compound & space group & system & theory & computed bandgap energy [eV] & experimental value \\
\hline
Rb₂TaNbN₄ & I4̄ & - & HSE06 & 3.2 & - \\
NaAsS₂ & C2/c & - & HSE06 & 1.9 & NaAsS2 (P21/c): band gap 2.23 eV \\
PbSnF₆ & P1 & spin polarisation off & r2SCAN & 5.6 & - \\
Pa5AlSb3 & P63/mcm & - & r2SCAN+rVV10 & 0.0 & - \\
CsSnICl₂ & P4/mbm & - & G0W0 with spin-orbit coupling & 1.5 & - \\
Ba2NI & R-3m & - & HSE06 & 1.9 & - \\
Mg₂VN₃ & Cmc2₁ & - & HSE06 & 3.1 & - \\
SrZnGeO₄ & I4̄ & - & HSE06 & 4.7 & - \\
NbSbO4 & Pna21 & - & HSE06 & 3.7 & band gap 3.12 eV (powder) \\
Na3PS4 & I-43m & - & optB86b-vdW & 2.1 & Na3PS4 (P-421c): band gap 4.05 eV (powder, UV-vis diffuse reflectance) \\
Li₂BaGe & Pmmn & - & r2SCAN & 0.0 & - \\
iron arsenic sulfide & P2₁/c & - & r2SCAN & 0.8 & band gap 0.78 eV \\
TlCNO & Ima2 & - & HSE06 & 2.8 & - \\
BaSr & P6̄m2 & - & PBEsol & 0.0 & - \\
LaCrC₂ & Pnma & - & r2SCAN & 0.0 & - \\
lead iodide & Pnma & - & HSE06 & 3.0 & PbI2 (P-3m1): band gap 2.6 eV (300 K) \\
NaTlSe & P4/nmm & - & HSE06 & 1.8 & - \\
AuAlSe₂ & P4₂/m & - & r2SCAN & 3.1 & - \\
SrPdF4 & I4/mcm & - & HSE06 & 3.6 & - \\
SbC2H2I3 & R-3m & - & r2SCAN+D4 & 0.0 & - \\
boron nitride & Immm & - & HSE06 & 5.0 & BN (phase not stated): band gap 6.4 eV (300 K, indirect) \\
CsGeF₃ & R3m & - & DD-r2SCANH with spin-orbit coupling & 7.1 & - \\
lead bismuth oxyiodide & Cmmm & - & HSE06 & 2.8 & PbBiO2I (alloy, I4/mmm): band gap 2.39 eV (optical absorption edge) \\
rocksalt cadmium sulfide & - & - & r2SCAN & 0.8 & CdS (greenockite, P63mc): band gap 2.4 eV \\
indium(I) iodide & Cmcm & - & r2SCANh & 2.0 & - \\
SrAg₂ & Imma & - & r2SCAN+rVV10 & 0.0 & - \\
ZnSc2S4 & Fd-3m & - & evGW0 & 2.2 & band gap 2.07 eV (powder, diffuse reflectance) \\
La2TaON3 & I4mm & - & HSE06 & 1.5 & - \\
PbBi12O20 & I23 & - & an optimally tuned hybrid with spin-orbit coupling & 3.1 & - \\
Nb₂OsH₂ & I4/mmm & - & r2SCAN & 0.0 & - \\
CsGeClF₂ & P2₁/m & - & HSE06 & 4.5 & - \\
CsScI₃ & P6₃/mmc & - & HSE06 & 1.2 & - \\